Simulation summary

When CdGa2Te2Se2 (C2) is calculated with DFT-r2SCAN, the calculated band gap is 1.54 eV. We ran DFT (LDA) on SiGeS2Se2 (Imma) and found that its hole mass (harmonic mean over directions) is 0.915 m_e, its shear modulus (Hill average) is 8.74 GPa, its Young's modulus (Hill average) is 23.11 GPa, its highest zone-centre vibration of the computed cell is 544.9 cm⁻¹, its energy of mixing from SiSSe and GeSSe in the Cmmm structure is 0.648 meV/atom and its Poisson's ratio (Hill average) is 0.322. When RbCd₂BO₃BrCl (#146) is calculated with r2SCAN+D3(BJ), the hole mass (harmonic mean over directions) is 2.190 m_e, the highest zone-centre vibration of the computed cell is 1248 cm⁻¹ and the energy of mixing from RbCd2BO3Br2 and RbCd2BO3Cl2 in the R32 structure is -0.571 meV/atom. When AlBP₂ (#31) is calculated with GW (G0W0@r2SCAN), the calculated band gap is 1.45 eV. We ran DFT-HSE06 on ordered CdS₀.₆Te₀.₄ (#119) (-0.75% strain applied along the [001] axis) and found that its lattice constant a is 4.386 Å, its lattice constant c is 30.20 Å, its density is 5.220 g/cm³, its mean distance to the nearest neighbour is 2.644 Å, its shortest distance from S to its first shell of neighbours is 2.572 Å and its longest distance from S to its first shell of neighbours is 2.585 Å. When BaSr₂Tl₃S₃Cl₃ (#8) (-2% (001) biaxial strain) is calculated with DFT-HSE06, the calculated smallest direct gap is 3.607 eV. We ran r2SCAN+D3(BJ) on Pt₃Se₄Te₂ (#156) (+1.6% axial strain along [112̄0] at fixed cross-section) and found that its lowest optical phonon at the zone centre (negative if imaginary) is 27.91 cm⁻¹. When Ta3W (P4/mmm) is calculated with DFT-PBEsol, the volume is 17.1 Å³/atom. We ran HISS on ordered InSb₀.₇₅P₀.₂₅ (#8) and found that its calculated band gap is 0.39 eV. We ran DD-r2SCANH on CH4 (I-43m) (at 2 GPa) and found that its calculated smallest direct gap is 12.70 eV. We ran DFT-r2SCAN on YPd₂ZnGa₂ (#164) and found that its density of states within about 0.2 eV of the Fermi level is 0.393 states/eV per atom, its Drude plasma energy (mean over directions) is 5.495 eV, its Drude plasma energy (in the basal plane) is 5.996 eV, its Drude plasma energy (along c) is 4.320 eV, its resistivity times mean free path, ρλ (mean over directions) is 12.34 10⁻¹⁶ Ω m² and its resistivity times mean free path, ρλ (in the basal plane) is 10.57 10⁻¹⁶ Ω m². When MnCuZn₆ (#123) (-1% (001) biaxial strain) is calculated with DFT-r2SCAN, the net magnetic moment is 0.43 μB/atom. When Na6OSe2 (P-3m1) is calculated with PBEsol+D3(BJ), the hole mass (harmonic mean over directions) is 0.599 m_e. We ran DFT-r2SCAN on TaNbRh₂Pt₂Zn₂ (#21) and found that its density is 13.97 g/cm³, its mean distance to the nearest neighbour is 2.733 Å, its lattice constant a is 5.634 Å, its lattice constant b is 7.496 Å, its lattice constant c is 5.632 Å and its mean distance from the Ta site to its 12 nearest neighbours is 2.761 Å. When CaNi₄O₈ (#166) (-1.5% axial strain along [0001] at fixed cross-section) is calculated with rev-vdW-DF2+U, the net magnetic moment is 0.15 μB/atom. We ran DFT-HSE06 on In₂B₃As₂Sb₃ (#44) and found that its volume is 21.8 Å³/atom. We ran optB88-vdW on LiZnH₃ (#167) and found that its hole mass (harmonic mean over directions) is 2.273 m_e, its shear modulus (Hill average) is 14.47 GPa, its Young's modulus (Hill average) is 36.40 GPa, its highest zone-centre vibration of the computed cell is 1638 cm⁻¹, its Poisson's ratio (Hill average) is 0.258 and its longitudinal speed of sound in a polycrystal is 4.184 km/s. We ran PET-OMAD-S (machine-learned potential) on rock-salt YN (remark: without LO-TO splitting) and found that its highest zone-center phonon frequency is 235 cm-1. When BeCdZn2S4 (R3m) is calculated with DFT-HSE06, the calculated smallest direct gap is 2.870 eV. We ran DFT-PBEsol on ordered Mg₀.₂₅Zn₀.₇₅O (#65) (-1.6% strain applied along the [100] axis) (remark: without LO-TO splitting) and found that its highest zone-center phonon frequency is 525 cm-1. We ran DFT (LDA) on Ga2AlP2Sb (Cm) (remark: without LO-TO splitting) and found that its highest zone-center phonon frequency is 433 cm-1. We ran LDA+SOC on Zr₃In₂Ga (#123) and found that its density of states within about 0.2 eV of the Fermi level is 0.751 states/eV per atom. When BaSr₃SbBr₅ (#44) (-1.6% (010) biaxial strain) is calculated with DFT-PBEsol, the volume is 35.4 Å³/atom. When Nb2PtAl3 (Cmmm) is calculated with DFT-PBEsol, the bulk modulus is 168 GPa. We ran rev-vdW-DF2 on La₄PAsSb₂ (#10) (+1% axial strain along [001] at fixed cross-section) and found that its density of states within about 0.2 eV of the Fermi level is 0.140 states/eV per atom. Experimentally, unstrained YVO4 (I41/a) has a highest zone-centre phonon of 829 cm⁻¹ (Raman). We ran DFT-r2SCAN on scheelite-type YVO₄ (-2% strain applied along the [001] axis) (remark: without LO-TO splitting) and found that its highest zone-center phonon frequency is 850 cm-1. When La3Au3Bi2SbH3 (R3) is calculated with DFT-r2SCAN, the calculated smallest direct gap is 0.736 eV. When TiV₂TaSi₄ (#25) is calculated with DFT (LDA), the density of states within about 0.2 eV of the Fermi level is 0.513 states/eV per atom. We ran r2SCAN+D3(BJ)-ATM on infinite-layer SrCuO2 (P4/mmm) and found that its formation energy is -1.96 eV/atom. When SnPtTe₄ (#10) is calculated with DFT-PBEsol, the volume is 27.4 Å³/atom. We ran SOGGA on Na2Pd3 (C2/m) and found that its volume is 19.8 Å³/atom. We ran DFT-r2SCAN on CsRbAu₂Cl₂F₄ (#8) and found that its formation energy is -1.70 eV/atom.